layered LiMoO2 (R-3m): calculated and measured properties

Lattice constant c. Measurements give 15.474 Å (neutron powder diffraction). Calculations give 16.07 Å with r2SCAN and 16.02 Å with PBEsol.

Lattice constant a. Experiment gives 2.866 Å (neutron powder diffraction). Calculations give 2.768 Å with r2SCAN and 2.756 Å with PBEsol.